Computed values

- rock-salt NaCl (space group Fm-3m): HSEsol a-axis length 5.584 angstrom [expt.: a = 5.64 Å (298 K)]
- gamma-Ni₃₁Si₁₂: r²SCAN+rVV10 a-axis length 6.580 angstrom, lattice parameter c 12.119 angstrom [expt.: a = 6.671, c = 12.288 Å (hexagonal, X-ray diffraction)]